Calculated properties

At the r2SCAN+U level, mcconnellite (copper(I) chromite) shows a C33 of 495 GPa, a C44 of 32.0 GPa and a C66 of 80.8 GPa. In experiments on it, the C33 is 470 GPa (experimental value quoted from Aktas et al.).
At the GGA-PBEsol level, Pb2MnO4 in P-421c shows a theoretical smallest valence-to-conduction band separation at the same k-point of 1.37 eV.
According to r2SCAN0, Mn5O12Si3 in #230 has a theoretical smallest valence-to-conduction band separation at the same k-point of 3.99 eV.
At the r²SCAN level, celestine (SrSO4) in Pnma shows an E_f of -2.40 eV per atom. Measurements on SrSO4 (Pnma) find a formation enthalpy of -1444.7 kJ/mol (298 K).
According to PBE0, NaCl-type thorium nitride has a mean atomic volume of 17.0 Å³/atom. Experiment gives ThN (Fm-3m) a volume of 17.07 Å³/atom (diffraction).
At the optB86b-vdW level, KH in Fm-3m shows an E_f of -0.30 eV per atom. As measured, it has a formation enthalpy of -57.7 kJ/mol (rock-salt, 298 K).
At the optB88-vdW level, B2 AlPd shows a cell length a of 3.073 Å. As measured, it has a = 3.036 Å (CsCl type, high-temperature phase).
At the vdW-DF-cx level, cubic Laves phase Ir2Lu shows an E_f of -0.78 eV per atom.